Calculations on LuScAlN₃(010) surface [Imm2, no. 44] (6.8 Å film) with r²SCAN yield an ionization energy of 3.72 eV.
Calculations on the (010) surface of Ni2GeSi [Pmc21] (17.2 Å film) with GGA-PBE yield a mean NN distance of 2.311 angstrom, a film thickness measured between the outermost atomic centers of 15.83 angstrom and a min. internuclear distance of 2.231 angstrom.
Calculations on a sheet of Ga₂SeS [P3̄m1, no. 164] (1 layer) with PBE+D3(BJ) yield an energy of cleavage of 0.29 J m-2.
Calculations on InAlN2 [Pmn21] with GGA-PBEsol (remark: doubtful) yield a ⟨ε∞⟩ of 6.273 and a static refractive index n(0) averaged over directions of 2.505.
Calculations on Ni₃Zn₂Sn₂(001) surface [C2/m, no. 12] (9.4 Å film) with LDA yield a surface energy γ of 1.78 J m-2.
With GGA-PBEsol, we obtain for B27 titanium monosilicide(001) surface (9.9 Å film) a mean NN distance of 2.448 angstrom, a film thickness measured between the outermost atomic centers of 9.115 angstrom and a min. internuclear distance of 2.367 angstrom.
Calculations on a neutral As-on-Sb antisite defect (As_Sb) in In₄PAs₂Sb [P3m1, no. 156] (32-atom cell) with GGA-PBE yield a calculated energy gap between occupied and unoccupied states of 0.000 eV.
Calculations on Ru substituting for Ir (Ru_Ir) in Zr₂IrAuSn₂ [R3m, no. 160] (1 in 4) with r²SCAN+rVV10 yield a substitutional energy of 1.51 eV.
With GGA-PBEsol, we obtain for CsNiCl3-type cesium cadmium bromide(101̄0) surface (19.8 Å film) an ionization energy of 5.75 eV.
With SevenNet-l3i5 (machine-learned potential), we obtain for a neutral Bi vacancy (V_Bi) in BiTaN₂S [P6̄m2, no. 187] (30-atom cell, from the pure elements) a formation energy E_f of 1.76 eV.
Calculations on Ga substituting for Ge (Ga_Ge) in GeSiO₄ [I4̄, no. 82] (1 in 5) with GGA-PBEsol yield a total spin moment ms of the cell of 1 μ_B and a largest single-site spin moment (m_max) of 0.149 μ_B.
Calculations on the (001) surface of rock-salt HfC [Fm-3m] (16.3 Å film) with GGA-PBE yield a mean NN distance of 2.283 angstrom, a film thickness measured between the outermost atomic centers of 13.96 angstrom and a min. internuclear distance of 2.220 angstrom.
Experiment gives the (110) surface of GaSb (F-43m) an ionisation energy of 4.91 eV ((110) face). With HSE06, we obtain for the (110) surface of zinc-blende GaSb [F-43m] (13.0 Å film) an ionization energy of 4.85 eV.
With SevenNet-l3i5 (machine-learned potential), we obtain for Ta substituting for Ti (Ta_Ti) in BaSrTiZrO₆ [F4̄3m, no. 216] (1 in 4) a substitutional energy of 0.39 eV.
Calculations on Ge substituting for Ga (Ge_Ga) (site 2 of 2) in gamma-gallium selenide [R3m, no. 160] (1 in 14) with LDA (remark: doubtful: it includes the strain energy of another functional's geometry) yield a substitutional energy of 1.64 eV.
With GGA-PBE, we obtain for PbSnS₂(100) surface [C2/m, no. 12] (8.2 Å film) an E_vac − E_CBM of 3.42 eV.
With LDA, we obtain for a sheet of Pt₄SeS₅Te₂ (remark: doubtful: it includes the strain energy of another functional's geometry) a ΔE_mix vs. isostructural 2D Pt₂Se₃Te and 2D Pt₂S₃Te of 8.813 meV atom⁻¹.
With GGA-PBE, we obtain for In₄AlGaAs₆(010) surface [Cm, no. 8] (18.9 Å film) an E_vac − E_CBM of 4.11 eV.
With PBE+D3(BJ), we obtain for Zn substituting for Al (Zn_Al) (site 1 of 3) in Ga₂Al₃As₄Sb [R3m, no. 160] (1 in 12) (remark: doubtful: it includes the strain energy of another functional's geometry) a substitutional energy of 0.73 eV.
Calculations on YSc₄Al₂N₇ [Cm, no. 8] with SevenNet-0 (machine-learned potential) yield a heat of formation of -1.62 eV per atom.
Calculations on fcc rhodium with GGA-PBEsol yield a density of states within about 0.4 eV of the Fermi energy of 1.332 states/eV per atom.
Calculations on In₂GeCl₃I₃ [R3m, no. 160] with GGA-PBE yield a heat of formation of -0.61 eV per atom.
Calculations on a neutral Al vacancy (V_Al) in GaAlBi₂ [P3m1, no. 156] (36-atom cell, from the pure elements) with r²SCAN yield a formation energy E_f of 1.34 eV.
Calculations on Mg₂Cd₄Zn₄TeS₉ [R3m, no. 160] (middle pair) with r²SCAN+SOC (remark: doubtful: it includes the strain energy of another functional's geometry) yield a pairwise interaction energy ΔE_int (positive = repulsive) of -1.034 eV.
With GGA-PBEsol, we obtain for a neutral Al-on-Ru antisite defect (Al_Ru) (next to 8 Al, 3 Cu and 3 Ru) in RuCuAl₂ [Cmmm, no. 65] (32-atom cell, from the pure elements) a formation energy E_f of 1.81 eV.
Calculations on the (001) surface of HfTiN2 [Pmmn] (12.5 Å film) with SevenNet-0 (machine-learned potential) yield a surface energy γ of 2.45 J m-2.
Calculations on Ti substituting for Ca in CaScPt4 [F-43m] (1 in 4) with GGA-PBEsol yield a density of states within about 0.4 eV of the Fermi energy of 0.673 states/eV per atom.
With PBE+D3, we obtain for Au₃CuSn₄(100) surface [C2/m, no. 12] (16.1 Å film) a density of states within about 0.2 eV of the Fermi energy of 0.438 states/eV per atom.
Calculations on ScInAl₂N₄ [Pm, no. 6] with MACE-MPA-0+D3(BJ) (machine-learned potential) yield a heat of formation of -1.18 eV per atom.
With GGA-PBEsol, we obtain for a neutral Sb-on-P antisite defect (Sb_P) in In₃P₂Sb [I4̄m2, no. 119] (30-atom cell) an average outward breathing displacement of the defect's nearest neighbours of 0.204 angstrom and a largest displacement of a host atom of 0.248 angstrom.
Calculations on Ta₂NbN₃ [Imm2, no. 44] with MACE-MPA-0 (machine-learned potential) yield a bulk modulus K of 350 GPa.
With r²SCAN+D3(BJ), we obtain for Sn₃ZnO₄ [Pmm2, no. 25] a V/N of 17.0 Å3/atom.